DFT results

Calculations on C4S6 (P21/c, #14) with HSE06+D3(BJ) yield a theoretical lowest direct bandgap of 2.341 eV and a directional harmonic mean hole mass ⟨1/mh*⟩⁻¹ of 1.816 m_e.
With DFT-HSE06, we obtain for intermetallic Cu4LiAl (C2/m, #12) (+2% uniaxial strain along [001], other dimensions held) a theoretical bandgap energy of 0.0 eV.
Calculations on C5H5ClIN (P21/m, #11) with rVV10 (remark: doubtful) yield an electron band mass of 2.18 m_e.
Calculations on intermetallic YbPt (Pm-3m, #221) with rVV10 yield an electronic DOS in a window of about ±0.2 eV centered on the Fermi energy of 10.48 states/eV per atom and an average band velocity magnitude at EF of 0.336 10⁵ m/s.
With DFT-r2SCAN, we obtain for the titanium vanadium tin sulfide TiVSnS6 (R3, #146) (remark: doubtful: it includes the strain energy of another functional's geometry) an enthalpy of formation of -0.9 eV per atom.
With HSE12, we obtain for VBr2Cl (Ama2, #40) (on the lattice of TiBr2Cl) a magnetic moment per atom of 0.5 μB/atom.
Calculations on TiNiZn5 (P4/mmm) (+2.4% biaxial strain in the (001) plane, other dimensions held) with MS1 yield an electronic DOS in a window of about ±0.2 eV centered on the Fermi energy of 0.439 states/eV per atom.
With DFT-HSE06, we obtain for BeCu2SiTe4 (I-42m, #121) a theoretical bandgap energy of 0.8 eV.
Calculations on intermetallic WCo6Al5 (Cmmm, #65) (spins alternating (001) planes) with DFT-PBEsol yield a magnetic moment per atom of 0.0 μB/atom.
Calculations on cesium niobate (CsNbO3) (P4mm, #99) with DFT-PBEsol yield a low-frequency dielectric constant of 30.
With DFT-PBEsol, we obtain for the calcium vanadium oxide CaV3O8 (C2/m, #12) a mean atomic volume of 13 Å³/atom.
With DFT-PBEsol, we obtain for MgCdMn4S2Se4 (P1, #1) (on the lattice of MgCdZn4S2Se4) an avg. NN distance rNN of 2.401 Å and an average distance from the Mn site to its 4 nearest neighbors of 2.421 Å.
With DFT-PBEsol, we obtain for zinc sulfide (ZnS) (P63mc, #186) (+3% biaxial strain in the (0001) plane) a mean atomic volume of 20 Å³/atom. As measured, unstrained ZnS (4-layer polytype, P63mc) has a volume of 19.81 Å³/atom (diffraction).
With PET-MAD-S 1.6 (machine-learned potential), we obtain for magnesium hexafluorotitanate (MgTiF6) (P-31c, #163) an enthalpy of formation of -3.8 eV per atom.
Calculations on CH4N2Se (P21212, #18) with r²SCAN+D3(BJ) yield an electron band mass of 1.21 m_e.
With PET-OMat-S+D3(BJ) (machine-learned potential), we obtain for half-Heusler YNiBi (-2% biaxial strain in the (001) plane) a minimum optical phonon frequency ω_min at the Γ point (imaginary modes negative) of 150.5 cm⁻¹.
Calculations on intermetallic YPd5Al4 (P4/mmm, #123) (-1.5% uniaxial strain along [100]) with DFT-HSE06 yield a mean atomic volume of 15 Å³/atom.
With v2-sregTM, we obtain for intermetallic Fe2Li6CuAg (Cm, #8) a theoretical bandgap energy of 0.0 eV.
With DFT-r2SCAN, we obtain for MgCd2SSe2 (Imm2, #44) an incompressibility of 54 GPa.
With DFT (LDA), we obtain for NbC (F-43m) (remark: doubtful: it includes the strain energy of another functional's geometry) a relative energy (rocksalt phase = 0) of 687.7 meV per atom.
Calculations on the copper zinc gallium sulfide Cu2ZnGa2S5 (Cm, #8) (+1.2% biaxial strain in the (010) plane) with DFT-r2SCAN yield a theoretical bandgap energy of 0.8 eV.
With DFT-PBEsol, we obtain for KNCO (R3m, #160) a minimum optical phonon frequency ω_min at the Γ point (imaginary modes negative) of 112.8 cm⁻¹, an average high-frequency dielectric constant of 2.074, a directionally averaged long-wavelength refractive index of 1.440 and an optical anisotropy Δn (ne − no) of 0.229.
With r²SCAN+SOC, we obtain for the niobium tungsten molybdenum sulfide NbWMoS6 (Cm, #8) an electronic DOS in a window of about ±0.2 eV centered on the Fermi energy of 0.298 states/eV per atom.
Calculations on intermetallic Sr5CaCd4 (P4/mmm, #123) with DFT-r2SCAN yield an electronic DOS in a window of about ±0.2 eV centered on the Fermi energy of 0.798 states/eV per atom.
Calculations on Cd2Hg3S2Se3 (Cm, #8) (-3.6% biaxial strain in the (100) plane) with N12 yield a mean atomic volume of 27 Å³/atom.
Calculations on intermetallic Cu2In3Bi2 (C2/m, #12) with DFT-PBEsol yield a θD from elastic constants of 174.8 K.
With B3LYP, we obtain for Ge5C3 (P-43m, #215) a theoretical bandgap energy of 0.7 eV.
With DFT-r2SCAN, we obtain for Ag4Cd2SiGeS8 (Pm, #6) (+2% biaxial strain in the (001) plane, other dimensions held) a directional harmonic mean hole mass ⟨1/mh*⟩⁻¹ of 1.031 m_e, an E_strain of 6.913 meV per atom and an average in-plane stress (tensile positive) of 2.449 GPa.
Calculations on C3H5NSe2 (P-1, #2) with HSE06+D3(BJ) yield a theoretical lowest direct bandgap of 3.594 eV.
Calculations on InAl5SbAs5 (Pmm2, #25) with mTASK yield an electron band mass of 0.38 m_e.
Calculations on Sr2PtCoSi2 (P-4m2) (-0.8% biaxial strain in the (001) plane) with DFT-r2SCAN yield an electronic DOS in a window of about ±0.2 eV centered on the Fermi energy of 0.385 states/eV per atom, an E_strain of 1.203 meV per atom and an average in-plane stress (tensile positive) of -1.043 GPa.
With HSE06+D3(BJ), we obtain for Zr4S5Se2Te (P3m1) (at 8 GPa) a theoretical bandgap energy of 0.0 eV.